According to SevenNet-0 (machine-learned potential), ordered LiCl₀.₇₅Br₀.₂₅ (P4/mmm, tetragonal) has an average volume per atom of 18 Å³/atom. At the MACE-MPA-0 (machine-learned potential) level, ordered RuSn₀.₅Si₀.₅ (P2₁, monoclinic) shows a bulk modulus B of 158 GPa. At the LDA level, Sn5GeSi4 (Imm2) (-1% biaxial strain in the (001) plane) shows an average volume per atom of 26 Å³/atom. At the PBE+D3(BJ) level, ordered In₀.₅Ga₀.₅S (P6̄m2, hexagonal) shows an average volume per atom of 24 Å³/atom. At the PBEsol level, γ-P3N5 (Imm2) (at 2 GPa) shows an average volume per atom of 9 Å³/atom. Experimentally, P3N5 (Imm2) at ambient pressure has a volume of 9.25 Å³/atom (diffraction). At the PET-OMAD-S (machine-learned potential) level, Cs₂CdSnCl₆ (P4/mmm, tetragonal) shows a bulk modulus B of 28 GPa. According to MACE-MPA-0 (machine-learned potential), Pb₂SbTaO₆ (Pmm2, orthorhombic) (P = 1.5 GPa) (remark: doubtful: it relaxed to a cell whose proportions differ from the given one's by over 8%) has an average volume per atom of 16 Å³/atom. According to r²SCAN, InGa₃Al₂N₆ (Pm, monoclinic) (uniaxial [010] strain of -1%) has an average volume per atom of 12 Å³/atom. At the MACE-MPA-0 (machine-learned potential) level, RuCoPdSi₆ (I4mm, tetragonal) shows a polycrystalline shear modulus in the Voigt-Reuss-Hill approximation of 31.54 GPa, a Young's modulus (Voigt–Reuss–Hill average) of 88.76 GPa, an elastic stiffness c11 of 186.9 GPa, an elastic stiffness c12 of 128.3 GPa, an elastic stiffness c13 of 154.6 GPa and an elastic stiffness c33 of 205.2 GPa. At the HSE06@PBE level, alpha-CsSnI₃ (Pm3̄m, cubic) shows a theoretical E_g (direct) of 0.828 eV. According to GFN1-xTB (tight binding), ZrSi₄C₃Ge₂ (R3m, rhombohedral) (P = 6 GPa) (remark: doubtful: this method may have relaxed the cell to another structure than the given one) has an average volume per atom of 15 Å³/atom. At the optB88-vdW level, Rb₃Sr (Pm3̄m, cubic) shows a bulk modulus B of 4 GPa. According to HSE06@PBE, ZnIn₂Se₄ (I4̄, tetragonal) has a theoretical VBM–CBM gap of 1.7 eV. As measured, ZnIn2Se4 (I-4) has a band gap of 1.82 eV (defect chalcopyrite, 298 K). At the LDA level, Ca₃ZnO₄ (R3̄m, rhombohedral) shows a bulk modulus B of 139 GPa. At the PBEsol level, a 2D sheet of ordered Hf₀.₅Zr₀.₅S₂ (uniaxially strained by +2.4% along a shortest lattice vector) shows a conduction-band effective mass of 0.40 m0. At the SevenNet-0 (machine-learned potential) level, CoNi₃Al₄ (Im3̄m, cubic) (biaxial ε_∥ = +1%, (001) plane) shows an average volume per atom of 12 Å³/atom.